First-principles data

When neutral antimony on the aluminum site in InAl₂AsSb₂ [I4̄m2] (30-atom cell, μi = μi(pure element)) is calculated with WC (remark: doubtful: it includes the strain energy of another functional's geometry), the E_f is 1.75 eV.

We ran DFT (PBEsol) on Ta₃Mo₂ [Fmmm] and found that its volume per atom is 16.6 Å³/atom.

We ran DFT (PBEsol) on P substituting for C (next to 3 Mo and 3 Ti) in TiMo3Al2C2 [P3m1] (1 in 8) and found that its density of electronic states g(E) within roughly 0.4 eV on either side of the Fermi level is 0.480 states/eV per atom.

We ran DFT (PBEsol) on Mg₂SnGeO₆ [R3] and found that its ΔEf is -2.15 eV/atom.

When germanium on the arsenic site in GaAlAsP [I2₁2₁2₁] (substituted fraction x = 1/8) is calculated with DFT (PBE), the a-axis lattice constant is 5.606 angstrom, the lattice constant b is 5.607 angstrom, the lattice parameter c is 11.32 angstrom, the doped-site bond distance d_avg, averaged over the 4 nearest neighbours is 2.480 angstrom and the change in cell volume per atom is 0.262 %.

When tin on the bismuth site in BiRuO₃ [R3c] (substituted fraction x = 1/6) is calculated with RPBE (remark: doubtful: it includes the strain energy of another functional's geometry), the ΔE_sub is -0.26 eV.

When the (100) surface of Ga3Al2AsSb4 [Imm2] (4.3 Å film) is calculated with DFT (PBE) (remark: doubtful: it includes the strain energy of another functional's geometry), the E_surf is 0.40 J/m².

We ran DFT (PBEsol) on a free-standing 2D crystal of TiSnS₂Se₂ and found that its a-axis lattice constant is 3.510 angstrom, its lattice constant b is 6.398 angstrom, its nearest-neighbor distance averaged over all atoms is 2.513 angstrom, its thickness t measured between outermost atomic centres is 3.243 angstrom and its average distance d_avg from Sn to the 6 nearest atoms is 2.646 angstrom.

When the (0001) surface of BaPb3 [R-3m] (14.2 Å film) is calculated with DFT (PBE), the vacuum work function is 3.13 eV.

We ran SCAN on Th₂FeReB₈ [Amm2] and found that its density of electronic states g(E) within roughly 0.4 eV on either side of the Fermi level is 0.203 states/eV per atom, its near-EF spin polarization is -18.01 % and its largest atomic spin magnetic moment is 2.451 μ_B.

In experiments on TiO2 (P42/mnm), the volume is 10.41 Å³/atom (diffraction). We ran MACE-MPA-0+D3(BJ) (machine-learned potential) on rutile TiO₂ [P4₂/mnm] and found that its volume per atom is 10.5 Å³/atom.

When the (100) surface of FeCoNi [C2/m] (film 11.9 angstroms in thickness) is calculated with MEAM (force field), the E_surf is 1.78 J/m².